Formula & Symmetry & System & Method & Remark & Result & experiment \\
\hline
AlO$_6$Sb$_2$Sc & R3m & - & r2SCAN+SOC & - & theoretical minimum direct energy gap 3.745 eV & - \\
ZnTe (zinc telluride) & P6$_4$22 & under uniaxial strain of -0.8% in the [1-100] direction & PBEsol & - & V/N 25.0 Å3/atom & unstrained ZnTe (F-43m): volume = 28.22 Å³/atom (diffraction) \\
SSb$_2$Se$_2$ & C2/m & - & rVV10 & - & formation energy -0.27 eV/atom & - \\
MgRu$_2$V & P4/mmm & - & PBEsol & - & lowest q = 0 optical phonon frequency ν$_{opt}$ (minus sign if imaginary) 62.47 cm-1; phonon-limited in-plane resistivity ρ$_{ab}$ at 300 K 14.63 μΩ-cm; phonon-limited resistivity along the c axis at 300 K 41.75 μΩ-cm; electron-phonon interaction constant lambda 0.522; electron MFP at 300 K 6.537 nm & - \\
B2 CoTi & - & under biaxial strain of +2% in the (110) plane & r2SCAN & - & V/N 13.7 Å3/atom & - \\
AlCdInO$_4$ & Imma & - & LDA & doubtful & hole conductivity effective mass (directional harmonic mean) 1.419 m0 & - \\
Mg6SnS8 & Fm-3m & - & TM & - & conduction-band effective mass 0.33 m0 & - \\
SeSn$_4$Te$_4$Zn & I4mm & - & r2SCAN & - & N(E) within ~0.2 eV of E$_F$ 0.079 states/eV per atom & - \\
Sr2CdO2ClBr & I4mm & - & MACE-MPA-0 (machine-learned potential) & - & lowest q = 0 optical phonon frequency ν$_{opt}$ (minus sign if imaginary) 39.77 cm-1 & - \\
HfGeO$_4$ (hafnium germanate) & C2/m & - & TM & - & conduction-band effective mass 0.45 m0 & - \\
HfSc3Ta4Ga4 & I4mm & -3% uniaxial strain along [100] & PBEsol & - & V/N 18.3 Å3/atom & - \\
CsSiSe3 & P-1 & - & PBEsol & - & B$_0$ 15 GPa & - \\